DFT results

DFT-LDA gives EuPd2Si2 in I4/mmm a unit cell dimension a of 4.124 Å and a lattice parameter c of 9.877 Å. In the lab, it shows a = 4.24, c = 9.863 Å (300 K, powder X-ray diffraction).